## GeSi4C5 (space group Cm), +3% uniaxial strain along [010], other dimensions held
PET-OMAD-S (machine-learned potential) results
E(ε) − E(0): 12.96 meV atom⁻¹
uniaxial stress (tension positive): 12.74 GPa

## hexagonal palladium manganese silicide (PdMnSi) (space group P-62m)
r2SCAN+rVV10 results
remark: doubtful: it includes the strain energy of another functional's geometry
enthalpy of formation: -0.39 eV/atom

## hexagonal rhodium boride (Rh5B4) (space group P63/mmc), -1.5% axial strain in the [11-20] direction
GGA-PBEsol results
theoretical band gap: 0.00 eV

## tetragonal hafnium titanium oxide (HfTiO4) (space group I-4m2), under biaxial strain of +1% in the (001) plane
GGA-PBEsol results
E(ε) − E(0): 2.138 meV atom⁻¹
avg. in-plane stress (+ = tension): 2.871 GPa

## orthorhombic intermetallic FeCo2Ga2 (space group Pmma)
GGA-PBE results
enthalpy of formation: -0.13 eV/atom

## MgZnO2 (space group P-4m2)
GW (G0W0 from LDA) results
theoretical band gap: 3.94 eV
measured: Mg0.5Zn0.5O (alloy): band gap 4.5 eV (film, metastable solid solution)

## rhombohedral Sb (space group R-3)
r2SCAN meta-GGA results
volumetric mass density: 6.331 g/cm3
mean distance to the closest neighbouring atom: 2.917 angstrom
cell length a: 11.02 angstrom
cell parameter along the c axis: 7.283 angstrom
average distance from the Sb site to its 4 nearest neighbors: 3.040 angstrom
measured: Sb (R-3m): density 6691 kg/m³, or 6.691 g/cm³ (293 K)

## trigonal magnesium zinc oxide (Mg2ZnO3) (space group P-3m1), +2% biaxial strain in (0001), no Poisson relaxation
DFT-LDA results
remark: without LO-TO splitting
ω_max(Γ): 605 cm-1

## trigonal cadmium mercury sulfide (Cd5HgS6) (space group P3m1)
r2SCAN+SOC results
average volume per atom: 25.4 A^3/atom

## HfTi2VO8 (space group Cmmm), -0.8% biaxial strain in the (010) plane
GGA-PBE results
magnetic moment: 0.08 μB per atom

## orthorhombic Ti3NbSi2Ge2 (space group Pmm2)
GGA-PBE results
remark: doubtful: it includes the strain energy of another functional's geometry
enthalpy of formation: -0.42 eV/atom

## tetragonal intermetallic Ti2PdZn (space group P4/mmm), under biaxial strain of -2% in the (001) plane
AM05 results
average volume per atom: 15.0 A^3/atom

## VSn2S6 (space group P-3m1), -1.5% uniaxial strain along [0001]
HSE06 hybrid DFT results
largest local spin magnetic moment μ_spin: 1.199 μB

## trigonal vanadium molybdenum chloride (VMoCl6) (space group P-31m), under biaxial strain of -1% in the (10-10) plane
rVV10 results
magnetic moment: 0.45 μB per atom

## Na6Cr2O8BrCl (space group P4mm)
PET-OMat-S (machine-learned potential) results
single-crystal elastic constant C44: 13.35 GPa
Poisson's ratio from the Hill-averaged bulk and shear moduli: 0.264
longitudinal wave velocity of the polycrystalline aggregate: 4.543 km s⁻¹
transverse elastic wave velocity in the polycrystal: 2.574 km s⁻¹
Θ_D (elastic): 332.2 K

## tetragonal yttrium scandium indium nitride (YSc2InN4) (space group I-4m2), [110] axis strained by -3%, remaining dimensions unchanged
DFT-LDA results
E(ε) − E(0): 13.57 meV atom⁻¹
uniaxial stress (tension positive): -12.37 GPa

## iron pyrite (FeS2)
GGA-PBEsol results
average volume per atom: 12.7 A^3/atom
measured: volume 13.25 Å³/atom (295 K, diffraction)

## TaWS4 (space group P-6m2), +2% biaxial strain in the (0001) plane
rev-vdW-DF2 results
average volume per atom: 19.4 A^3/atom

## CdZn3O4 (space group Cm)
GGA-PBE results
theoretical E_g (direct): 0.360 eV
measured: CdZn3O4 (alloy, P63mc): band gap 2.46 eV (film, near-band-edge luminescence)

## hexagonal intermetallic Mn6IrPd (space group P-6m2), [0001] axis strained by +1.6%, remaining dimensions unchanged
GGA-PBEsol results
theoretical band gap: 0.00 eV

## AuScO3 (space group C2/c)
SCAN results
remark: doubtful: it includes the strain energy of another functional's geometry
enthalpy of formation: -2.00 eV/atom

## SrHfO3 (space group P4/mbm)
GGA-PBEsol results
enthalpy of formation: -3.50 eV/atom
measured: SrHfO3 (Pnma): formation enthalpy -426.26 kcal/mol (298 K)

## rhombohedral tin silicide (SnSi3) (space group R3m)
GFN1-xTB (tight binding) results
lowest zone-centre optic mode frequency (negative when imaginary): 57.35 cm-1

## orthorhombic MgCd4Se2Te3 (space group Imm2)
r2SCAN meta-GGA results
theoretical band gap: 1.35 eV

## PbGeO2 (space group Pnma), on the lattice of CdGeO2
HSE06@PBE results
theoretical band gap: 1.44 eV

## rutile VO2
SevenNet-0 (machine-learned potential) results
remark: doubtful: it relaxed to a cell whose proportions differ from the given one's by over 8%
average volume per atom: 10.3 A^3/atom
measured: volume 9.77 Å³/atom (diffraction)

## orthorhombic iridium cobalt silicide (IrCoSi2) (space group Pmn21)
SCAN results
density of states within about 0.2 eV of the Fermi energy: 0.360 states/eV per atom

## hexagonal B4N3P (space group P-6m2)
PBE+D3(BJ) results
bulk elastic modulus: 106 GPa

## orthorhombic SiSn (space group Pmma), under biaxial strain of +0.75% in the (001) plane
PET-MAD-S 1.6 (machine-learned potential) results
E(ε) − E(0): 0.897 meV atom⁻¹
avg. in-plane stress (+ = tension): 0.703 GPa

## Be2Zn2STe3 (space group Cm), +3% biaxial strain in the (001) plane
HSE06@PBE results
theoretical E_g (direct): 1.952 eV

## bismuth sulfide (Bi2S3), sheet, uniaxially strained by +6% along a shortest lattice vector, transverse dimensions unchanged
GGA-PBEsol results
theoretical E_g (direct): 1.190 eV

## tetragonal barium strontium titanium oxide (BaSrTi2O6) (space group P4mm)
r2SCAN meta-GGA results
enthalpy of formation: -3.43 eV/atom